Simulation summary

beta-Sn (space group I41/amd), (110) surface, 10.5 Å film | GGA-PBE (remark: doubtful) | density of states N(E) averaged over approximately E<sub>F</sub> ± 0.2 eV 0.550 states/eV per atom
HfZrSi2O8 (space group I-4m2) | GGA-PBEsol | a-axis lattice constant 6.589 angstrom | lattice parameter c 5.973 angstrom | mass density 5.812 g/cm^3 | average nearest-neighbor distance 1.713 angstrom | average distance from Si to its 4 nearest neighbors 1.632 angstrom
cubic Rh (rhodium metal) (space group Fm-3m), (001) face, slab thickness = 11.5 Å | WC (remark: doubtful: it includes the strain energy of another functional's geometry) | surface formation energy 2.77 J m⁻²
tetragonal Ga<sub>2</sub>AlPAs<sub>2</sub>(100) surface (space group I-4m2), slab thickness = 4.0 Å | GGA-PBEsol | ionisation energy 5.43 eV
rock-salt ScP (space group Fm-3m), (001) surface, 13.3 Å film | BLYP | work function φ 4.13 eV
monoclinic Fe<sub>2</sub>VSe<sub>4</sub> (space group C2/m), 2D sheet, 2-layer stack | rev-vdW-DF2 | work function φ 4.96 eV
ZrSi5C6 (space group R3), neutral C vacancy (site 4 of 4), 24-atom cell, from the pure elements | revPBE (remark: doubtful: it includes the strain energy of another functional's geometry) | formation energy 3.77 eV
SnSiGe2 (space group I-42d), (110) surface, 4.1 Å film, hydrogen-capped | HSE06@PBE | calculated minimum direct energy gap 2.656 eV
orthorhombic WMo(010) surface (space group Cmme), slab thickness = 4.4 Å | r²SCAN (remark: doubtful: it includes the strain energy of another functional's geometry) | surface formation energy 3.13 J m⁻²
monoclinic Y<sub>2</sub>Lu<sub>2</sub>S<sub>5</sub>O (space group C2) | GGA-PBE | hole effective mass m<sub>h</sub>* harmonically averaged over directions 1.032 m0 | mixing energy relative to YLuO<sub>3</sub> and YLuS<sub>3</sub> in the R32 structure 58.12 meV/atom
monoclinic TaNbGa<sub>6</sub> (space group C2/m), neutral H interstitial, supercell of 24 atoms | PW91 | density of states N(E) averaged over approximately E<sub>F</sub> ± 0.4 eV 0.277 states/eV per atom
4H-tin disulfide, 2D sheet, 5-layer stack | LDA | cleavage energy 0.21 J m⁻²
monoclinic SnGeSi<sub>2</sub>O<sub>8</sub> (space group Pm), neutral missing O atom (site 7 of 8), pure-element reservoirs, 48-atom supercell | SevenNet-0 (machine-learned potential) | formation energy 3.54 eV
Mg2Cd2I5Cl3, sheet | PW91 (remark: doubtful: it includes the strain energy of another functional's geometry) | formation energy from the elements -1.19 eV atom⁻¹
rutile iridium oxide(001) surface, slab thickness = 4.7 Å | GGA-PBEsol | density of states N(E) averaged over approximately E<sub>F</sub> ± 0.2 eV 1.019 states/eV per atom
rhombohedral LuTlSe<sub>2</sub> (space group R-3m) | PBE0 | calculated largest energy gap near the Fermi level 2.135 eV | calculated E<sub>LUMO</sub> − E<sub>HOMO</sub> 2.135 eV
tetragonal NbZrO<sub>4</sub> (space group P-4m2), with -2.4% equibiaxial strain applied parallel to (001) | GGA-PBE (remark: doubtful) | density of states N(E) averaged over approximately E<sub>F</sub> ± 0.4 eV 0.531 states/eV per atom
monoclinic Sc<sub>4</sub>Y<sub>3</sub>N<sub>7</sub> (space group C2/m) | GGA-PBEsol | a-axis lattice constant 10.88 angstrom | b-axis length 3.292 angstrom | lattice parameter c 9.847 angstrom
polar orthorhombic zirconium dioxide(100) surface, slab thickness = 13.1 Å | GGA-PBE (remark: doubtful: the cells may differ in a second way, such as a distortion that only some of them made, so their differences needn't come from the stated change) | EA 3.62 eV; vs experiment: ZrO2 (phase not stated): electron affinity 2.4 eV
tetragonal hafnia(100) surface, slab thickness = 7.1 Å | vdW-DF-cx | EA 2.09 eV; vs experiment: HfO2 (phase not stated): electron affinity 2.5 eV
Hf3MoW2N6 (space group P3) | GGA-PBE | calculated electronic band gap 0.00 eV
TaW2Si6 (space group C2/m), (100) surface, 15.8 Å film | GGA-PBEsol | density of states N(E) averaged over approximately E<sub>F</sub> ± 0.2 eV 0.432 states/eV per atom
massicot (lead(II) oxide), 2D sheet, 3-layer stack | LDA | electron effective mass m* 0.32 m0
GeSi2 (space group P3m1), (11-20) surface, 5.8 Å film, hydrogen-capped | r2SCAN+rVV10 | EA 3.16 eV
hexagonal LiCo<sub>2</sub> (space group P6<sub>3</sub>/mmc), Fe substituting for Co (site 1 of 2), 1/24 substitution | MACE-MPA-0 (machine-learned potential) | substitutional energy 0.09 eV
hexagonal Co<sub>3</sub>Si (space group P6<sub>3</sub>/mmc) | GGA-PBEsol | a-axis lattice constant 4.889 angstrom | lattice parameter c 3.904 angstrom | mass density 8.419 g/cm^3 | average nearest-neighbor distance 2.408 angstrom | shortest interatomic distance 2.408 angstrom; vs experiment: a = 4.98, c = 4.07 Å (powder)
SnPbSSe, 2D sheet | LDA | a-axis lattice constant 4.136 angstrom | b-axis length 4.257 angstrom | out-of-plane distance between the outermost atoms 2.788 angstrom
rhombohedral Li<sub>4</sub>Mg<sub>2</sub>AuGa(11-20) surface (space group R3m), slab thickness = 6.9 Å | RPBE+D3 (remark: doubtful: it includes the strain energy of another functional's geometry) | surface formation energy 1.12 J m⁻²
beta-BaZn<sub>2</sub>As<sub>2</sub>(101) surface (space group I4/mmm), slab thickness = 11.7 Å | r2SCAN+D3(BJ) (remark: doubtful: it includes the strain energy of another functional's geometry) | surface formation energy 0.82 J m⁻²
W2Mo2Se3Te5 (space group Pm) | PBE+D3(BJ) | formation energy from the elements -0.27 eV atom⁻¹
monoclinic RbAgTiO<sub>3</sub> (space group C2/c) | GGA-PBEsol | mean high-frequency relative permittivity 4.461 | n<sub>∞</sub> (orientational average) 2.112
rock-salt BaO (space group Fm-3m), (110) surface, 7.9 Å film | SevenNet-l3i5 (machine-learned potential) | surface formation energy 0.59 J m⁻²